Simulation summary

LAK run on fluorite-type SrCl2 [Fm-3m] finished: compression modulus = 42 GPa; vs experiment: bulk modulus 36.2 GPa
AM05 run on cubic strontium difluoride finished: compression modulus = 68 GPa; vs experiment: bulk modulus 74 GPa
HSEsol run on geikielite (MgTiO3) [R-3] finished: compression modulus = 189 GPa; vs experiment: bulk modulus 161 GPa (single crystal, high-pressure single-crystal X-ray diffraction)
PBE0, Reuss's bound, as under hydrostatic pressure run on K2Mg(CO3)2 (dipotassium magnesium dicarbonate) [R-3m] finished: compression modulus = 46 GPa; vs experiment: bulk modulus 57 GPa (single crystal, synchrotron single-crystal XRD in a diamond-anvil cell)
MS2 run on MnWO4 [P2/c] finished: compression modulus = 137 GPa; vs experiment: bulk modulus 131 GPa (single crystal, high-pressure single-crystal diffraction of Macavei and Schulz)
PBE run on InAs (indium(III) arsenide) finished: compression modulus = 48 GPa; vs experiment: bulk modulus 60 GPa (zincblende)
RPBE run on spinel ZFO [Fd-3m] finished: compression modulus = 143 GPa; vs experiment: bulk modulus 178 GPa (spinel, powder, 298 K, isothermal, third-order Birch-Murnaghan fit, high-pressure X-ray diffraction)
vdW-DF2 run on ThMn12-type titanium dodecaberyllide finished: compression modulus = 129 GPa; vs experiment: bulk modulus 117 GPa (D2b)
LDA run on LiI [Fm-3m] finished: compression modulus = 26 GPa; vs experiment: bulk modulus 18.83 GPa (298 K, adiabatic)
r2SCAN, Reuss's bound at 300 K run on BaMn2P2 [I4/mmm] finished: compression modulus = 52 GPa
vdW-DF-cx run on inverse spinel ferrous orthotitanate [Imma] finished: compression modulus = 173 GPa; vs experiment: Fe2TiO4 (spinel, Fd-3m): bulk modulus 147 GPa
r2SCANh run on BaMgF4 [Cmc21] finished: compression modulus = 62 GPa; vs experiment: bulk modulus 60.65 GPa (orthorhombic, 293 K, adiabatic, Hill average of measured single-crystal constants, ultrasonic pulse)
r2SCAN0 run on zinc-blende cuprous chloride finished: compression modulus = 52 GPa; vs experiment: bulk modulus 39.3 GPa (sphalerite)
BEEF-vdW run on Mn3Sn [P63/mmc] finished: compression modulus = 71 GPa; vs experiment: bulk modulus 64.5 GPa (hexagonal kagome, antiferromagnetic, single crystal, 300 K, resonant ultrasound spectroscopy)
BLYP run on KCl (muriate of potash) finished: compression modulus = 15 GPa; vs experiment: bulk modulus 17.4 GPa (ultrasonic)
HSE06 run on alpha-aluminium oxide [R-3c] finished: compression modulus = 258 GPa; vs experiment: bulk modulus 252 GPa (corundum)